BaSiGe [P2/m] (1 + 1 superlattice) was studied in r²SCAN, where its volume equals 26.8 Å^3/atom.
Within PET-MAD-S 1.6 (machine-learned potential), AlB2-type VB2 [P6/mmm] is found to have a volume of 7.7 Å^3/atom. In experiments on it, the volume is 7.82 Å³/atom (diffraction).
Ca2HfTiSb4 [P2_1/m] (superlattice with a 2 + 2 repeat) was studied in r²SCAN, where its volume equals 27.3 Å^3/atom.
Within r²SCAN, CoAuCuIn [P4_2/mmc] (remark: not the ground state; doubtful) is found to have a volume of 14.7 Å^3/atom.
HfVFeNi [P4mm] was studied in r²SCAN, where its volume equals 13.5 Å^3/atom.
HfCo4Zn [F-43m] was studied in HSE03 (remark: doubtful), where its volume equals 13.7 Å^3/atom.
HfZrNi4Si4 [Cmmm] (superlattice with a 1 + 1 repeat) was studied in r²SCAN, where its volume equals 13.4 Å^3/atom.
NiPdAl [P4/mbm] (1 + 1 superlattice) was studied in r²SCAN, where its volume equals 13.4 Å^3/atom.
Mg2LiY [P4/mmm] (superlattice with a 4 + 4 repeat) was studied in r²SCAN, where its volume equals 24.3 Å^3/atom.
Within HSE06+D3, Ga4TeSeS2 [P3m1] (2 + 2 superlattice) is found to have a volume of 25.0 Å^3/atom.
Within r²SCAN, TaWRu4In2 [R-3m] (superlattice with a 2 + 2 repeat) is found to have a volume of 15.7 Å^3/atom.
UAsS [P4/nmm] was studied in PET-OMat-S (machine-learned potential), where its volume equals 20.0 Å^3/atom. In the lab, it shows a volume of 20.18 Å³/atom (diffraction).
WCo4Cu [F-43m] was studied in GGA-PBEsol, where its volume equals 11.1 Å^3/atom.
Within GGA-PBEsol, LiBC (lithium borocarbide) [P6_3/mmc] is found to have a volume of 7.5 Å^3/atom.
Within r2SCAN+D3(BJ), Bi4TeSeS [R-3m] (superlattice with a 2 + 2 repeat) is found to have a volume of 31.2 Å^3/atom.
Within PET-OMAD-S (machine-learned potential), MgCdZnHgSe4 [Pmm2] (superlattice with a 1 + 1 repeat) is found to have a volume of 26.3 Å^3/atom.
Zr4TeSe [C2/m] was studied in HSE, where its volume equals 22.9 Å^3/atom.
Zr4Ag [I4/mmm] was studied in r2SCAN+D3(BJ), where its volume equals 21.5 Å^3/atom.
Within PET-OMat-S (machine-learned potential), Ti6NiPt [Pm-3] (superlattice with a 1 + 1 repeat) is found to have a volume of 15.6 Å^3/atom.
La2Ir3NiAs2P2 [P2] (superlattice with a 2 + 2 repeat) was studied in GGA-PBEsol, where its volume equals 17.3 Å^3/atom.
Fe2Co4ZnSi [P4/mmm] (superlattice with a 1 + 1 repeat) was studied in MACE-MPA-0 (machine-learned potential), where its volume equals 11.4 Å^3/atom.
W6SnPb [Pm-3] (superlattice with a 1 + 1 repeat) was studied in r²SCAN, where its volume equals 17.0 Å^3/atom.
Within DFT-LDA, Sn2ZnCdTe4 [P3m1] (superlattice with a 1 + 1 repeat) is found to have a volume of 32.6 Å^3/atom.
Within GGA-PBEsol, MnVRh2 [P4/mmm] (4 + 4 superlattice) is found to have a volume of 13.1 Å^3/atom.
Within GGA-PBEsol, MnAsTe2 [P-3m1] (superlattice with a 3 + 3 repeat) is found to have a volume of 23.4 Å^3/atom.
Within SevenNet-l3i5 (machine-learned potential), Mn2Rh2Co2AlGa [P-4m2] (superlattice with a 2 + 2 repeat) is found to have a volume of 13.0 Å^3/atom.
Mg3ZnSe2S2 [Cmm2] (superlattice with a 1 + 1 repeat) was studied in vdW-DF2, where its volume equals 25.1 Å^3/atom.
Pb3Se2I2 [C2/m] was studied in PET-MAD-S 1.6 (machine-learned potential), where its volume equals 37.8 Å^3/atom.
Within PET-OMAD-S+D3(BJ) (machine-learned potential), SiGeS4 [P-3m1] (1 + 1 superlattice) is found to have a volume of 17.5 Å^3/atom.
Within r²SCAN, NbMoB4 [P6/mmm] (2 + 2 superlattice) is found to have a volume of 9.0 Å^3/atom.
MoFe3Co [Cm] was studied in r²SCAN (remark: doubtful), where its volume equals 12.3 Å^3/atom.
ScCo3B2 [P6/mmm] was studied in r²SCAN, where its volume equals 10.0 Å^3/atom. In the lab, ScCo3B2 (P6/mmm) shows a volume of 10.27 Å³/atom (diffraction).